Crystal	Space group	System	experimental value	Theory	Remark	Result
monoclinic NaSbO₂(001) slab	C2/c, #15	t_film = 10.9 Å	-	r²SCAN	-	average nearest-neighbour interatomic distance 2.049 Å; film thickness measured between the outermost atomic centers 8.713 Å; shortest interatomic contact 1.901 Å
TiGaAl	I-4m2	Sn substituting for Al (next to 8 Al and 4 Ti), 1 in 8	-	TPSS	doubtful: it includes the strain energy of another functional's geometry	substitutional energy 1.0 eV
RuNiSi2	P21	(001) surface, 9.1 Å film	-	SevenNet-l3i5 (machine-learned potential)	-	surface energy σ 1.5 J/m^2
monoclinic Mo₂ReS₅Se	Cm, #8	isolated sheet, 2L	-	PBE+D3(BJ)	-	cleaving energy 0.6 J/m^2
trigonal PtTe₂	P3̄m1, #164	Bi(Te), 1 in every 18 substituted	-	optB88-vdW	-	D(E) averaged from about 0.4 eV below to about 0.4 eV above E_F 0.368 states/eV per atom
γ′-TaCo₃(111) slab	-	t_film = 8.3 Å	-	GGA-PBEsol	-	average nearest-neighbour interatomic distance 2.474 Å; film thickness measured between the outermost atomic centers 6.097 Å; shortest interatomic contact 2.467 Å
cubic ZnTe(110) slab	F4̄3m, #216	t_film = 8.7 Å	bulk ZnTe (F-43m): band gap = 2.26 eV (bulk)	HSE06@PBE	-	calculated smallest valence-to-conduction band gap at the same k-point 2.527 eV
rhombohedral WS₂	-	isolated sheet, number of layers: 1	-	PET-OMAD-S+D3(BJ) (machine-learned potential)	-	cleaving energy 0.9 J/m^2
orthorhombic InGaAlAs₃	Imm2, #44	-	-	GGA-PBE	-	isotropic shear modulus μ (Hill approximation) 34.03 GPa; VRH-averaged elastic modulus E 85.45 GPa
cubic MgCdCr₄Se₈	F4̄3m, #216	-	-	GGA-PBEsol	-	ΔH_f -0.6 eV per atom
1T-NbSe₂	-	isolated sheet, 2L	-	PBE+D3(BJ)	-	cleaving energy 0.6 J/m^2
trigonal ScGa₂AlN₄	P3m1, #156	V(Ga)[0] (site 1 of 2), 32-atom host supercell, chemical potentials taken from the elemental phases	-	revPBE	doubtful: it includes the strain energy of another functional's geometry	formation enthalpy 6.7 eV
tetragonal ordered Ba₀.₅Sr₀.₅Cl₂(101) slab	P4/mmm, #123	t_film = 8.2 Å	-	r²SCAN	-	ionisation energy 7.4 eV
trigonal ZrTa₅C₆	P3̄m1, #164	V(Ta)[0] (site 2 of 3), periodic cell with 36 atoms	-	GGA-PBE	-	D(E) averaged from about 0.4 eV below to about 0.4 eV above E_F 0.273 states/eV per atom
D03 Fe₃Al	-	-	-	MACE-MPA-0 (machine-learned potential)	-	cell volume per atom 12 A^3/atom
rhombohedral ZnSnO₃	R3c, #161	-	band gap = 3.4 eV	GGA-PBE	-	calculated largest spacing between adjacent energy levels near the Fermi level 1.051 eV; calculated E_LUMO − E_HOMO 1.051 eV
rock-salt LaP(001) slab	-	t_film = 12.0 Å	-	LDA+SOC	doubtful	D(E) averaged from about 0.2 eV below to about 0.2 eV above E_F 0.059 states/eV per atom
C15 LaRu₂	Fd3̄m, #227	Pt(Ru), 1 in every 16 substituted	-	GGA-PBE	-	cell parameter a 7.725 Å; mean distance between the dopant and its 6 nearest neighbours 2.783 Å; volumetric strain based on volume per atom 0.388 %
trigonal Ta₃WC₂	P3m1, #156	V(C)[0] (next to 3 Ta and 3 W), periodic cell with 24 atoms	-	GGA-PBE	-	D(E) averaged from about 0.4 eV below to about 0.4 eV above E_F 0.489 states/eV per atom
monoclinic ordered Ga₀.₂₅Al₀.₇₅As	Cm, #8	-	Ga0.25Al0.75As (alloy, F-43m): smallest direct gap = 2.42 eV (300 K, Schottky barrier photoresponse)	r²SCAN	-	calculated smallest valence-to-conduction band gap at the same k-point 1.550 eV
beta-Ge₃N₄	P6₃/m, #176	C(N) (site 1 of 2), 1 in every 16 substituted	-	rev-vdW-DF2	-	total spin moment m_s of the cell 1 Bohr magnetons; largest local spin magnetic moment μ_spin 0.377 Bohr magnetons
orthorhombic FeNiB₂(010) slab	Pmc2₁, #26	t_film = 3.9 Å	-	GGA-PBEsol	-	net magnetic moment μ 0.5 μB/atom
rhombohedral MnFeCo₃Ni₃	R3̄m, #166	Fe(Co)[0], periodic cell with 32 atoms	-	GGA-PBEsol	-	average nearest-neighbor outward relaxation at the defect site 0.010 Å; maximum atomic displacement in the host lattice 0.034 Å
tetragonal ordered W₀.₂Mo₀.₈(110) slab	I4/m, #87	t_film = 14.8 Å	-	DFT-LDA	-	calculated E_gap 0.0 eV
hexagonal NiFe(112̄0) slab	P6̄m2, #187	t_film = 4.9 Å	-	GGA-PBEsol	-	surface energy σ 2.6 J/m^2
trigonal ordered MoS₀.₅Te₁.₅	P3m1, #156	Teᵢ[0], periodic cell with 24 atoms	-	DFT-LDA	-	total spin moment m_s of the cell 0.000 Bohr magnetons; largest local spin magnetic moment μ_spin 0.000 Bohr magnetons
rhombohedral InGaSSe	R3m, #160	isolated sheet, number of layers: 1	-	PBE+D3	doubtful	E_vac − E_CBM 4.6 eV
rutile TiO₂	-	-	volume = 10.41 Å³/atom (diffraction)	MACE-MPA-0 (machine-learned potential)	-	cell volume per atom 11 A^3/atom
matlockite PbFCl(100) slab	-	t_film = 6.0 Å	bulk PbFCl (P4/nmm): band gap = 5.2 eV (single crystal, reflection spectroscopy)	DFT-LDA	-	calculated smallest valence-to-conduction band gap at the same k-point 3.342 eV
rhombohedral WO₂	R3m, #160	isolated sheet, 2L	-	HSE06@PBE	doubtful: the step to a band edge, which was taken from another method's bands, may not hold here	calculated E_gap 2.1 eV
NaCl-type ThN(001) slab	-	t_film = 10.2 Å	ThN (Fm-3m): work function = 3.1 eV	r²SCAN	-	workfunction 2.5 eV
monoclinic Ga₄TeSeS₂	Pm, #6	-	-	HSE06@PBE	-	calculated E_gap 1.7 eV